Formula; Symmetry; Case; Method; Calculated band gap [eV]; observed
Rh5PtNi4; P3m1, trigonal; -; PBEsol; 0.0; -
La2InO2; I4/mmm, tetragonal; at the lattice parameters of La2BiO2; PBEsol; 0.0; -
Cs2TaOI5; I4mm; -; TASK; 1.9; -
CaAg2S2; P-3m1, trigonal; -; GW (G₀W₀@HSE06); 2.1; -
InGa4AlAs6; Pmm2, orthorhombic; -; HSEsol; 1.2; -
Zr2SnSe6; C2/m, monoclinic; -; rev-vdW-DF2; 0.2; -
Nb3Al2Mo4; P-3m1, trigonal; uniaxial strain ∥ [1-100]: -3%; PBEsol; 0.0; -
In2HfBr5I; I4mm, tetragonal; -; HSE06; 3.2; -
Cu4Zn2SnGeSe8; C2, monoclinic; at a pressure of 0.5 GPa; HSE06; 1.0; -
MoVTe4; P-3m1, trigonal; -2% (0001) biaxial strain; HSE06; 0.7; -
InGaN2; Cmmm; -; HSE06; 0.0; In0.5Ga0.5N (alloy, wurtzite, P63mc): band gap 1.75 eV (film, 295 K, optical absorption)
C2N2S2Se; Pnma, orthorhombic; at a pressure of 1 GPa; N12; 2.0; -